formula  space group  system  method  result  lab value
tetragonal Mn2Al5  P4/mbm, no. 127  (2 0 1) surface plane  r2SCAN meta-GGA  surface energy per unit area 1.51 J m⁻²  -
alpha-As2Te3  -  -  r2SCAN+rVV10  bulk modulus 26 GPa  bulk modulus 24 GPa (powder, high-pressure X-ray diffraction)